Simulation summary

When a film with its surfaces parallel to the (311) planes of PtAl2 (platinum dialuminide) (~7 Å thick, outermost Al replaced by In) is calculated with HISS, the calculated band gap is 0.00 eV.
When a F-on-O substitution (site 3 of 5) in VBiSrO5 [P-1] (1 in every 20 substituted) is calculated with r2SCAN meta-GGA, the substitution energy is -0.20 eV.
When Bi2Ti(010) [Fddd] (thickness t = 10.1 Å) is calculated with DFT-LDA, the density of states within about 0.2 eV of the Fermi level is 0.808 states/eV per atom.
We ran DFT-LDA on Al2NiTa(110) [P4/mmm] (thickness t = 6.0 Å) and found that its density of states within about 0.2 eV of the Fermi level is 0.660 states/eV per atom.
When Pt2RhSc [C2/m] is calculated with DFT (PBEsol), the density of states within about 0.4 eV of the Fermi level is 0.784 states/eV per atom, the shear modulus (Hill average) is 118.9 GPa, the Young's modulus (Hill average) is 303.2 GPa, the Poisson's ratio (Hill average) is 0.275, the longitudinal speed of sound in a polycrystal is 5.086 km/s and the transverse speed of sound in a polycrystal is 2.834 km/s.
When CoB (cobalt monoboride) [Pnma] is calculated with r2SCAN meta-GGA, the volume is 7.6 Å³ per atom. Experimentally, it has a volume of 7.86 Å³/atom (diffraction).
We ran WC on Bi2In3Au9Sb [R3] (remark: doubtful: it includes the strain energy of another functional's geometry) and found that its energy of mixing from Au3InBi and Au3InSb in the P3m1 structure is -0.842 meV/atom.
We ran DFT (PBEsol) on PbSnCs2Se6 [P1] and found that its electron effective mass is 0.49 electron masses.
When MgBa [P4/mmm] is calculated with DFT-LDA, the volume is 37.0 Å³ per atom.
When the (10-11) surface of Li2CaAg2As2 [R-3m] (7.5 Å film) is calculated with r2SCAN meta-GGA, the electron affinity is 3.07 eV.
We ran r2SCAN meta-GGA on Pd3Pt5 [P4/mmm] and found that its density of states within about 0.2 eV of the Fermi level is 1.788 states/eV per atom.
When Co substituting for Pd in PdAl [P213] (1 in 16) is calculated with r2SCAN meta-GGA, the substitution energy is 1.51 eV.
We ran r2SCAN meta-GGA on a Rh-on-Fe substitution in Al2Fe [Fddd] (1 in every 16 substituted) (remark: doubtful) and found that its lattice constant a is 4.655 Å, its lattice constant b is 7.826 Å, its lattice constant c is 8.639 Å, its mean distance from the doped site to its 10 nearest neighbours is 2.624 Å and its change in volume per atom is 4.579 %.
When a Se-on-O substitution in pyrite-type ruthenium oxide (1 in every 32 substituted) is calculated with DFT (PBEsol), the density of states within about 0.4 eV of the Fermi level is 0.562 states/eV per atom.
When the (10-10) surface of CaCuBi [P-62m] (18.6 Å film) is calculated with r²SCAN+D3(BJ)-ATM, the surface energy is 0.86 J/m².
We ran OFR2 on a neutral Sr vacancy in Sr2Rh3Pt [R-3m] (24-atom cell, from the pure elements) (remark: doubtful: it includes the strain energy of another functional's geometry) and found that its formation energy is 3.12 eV.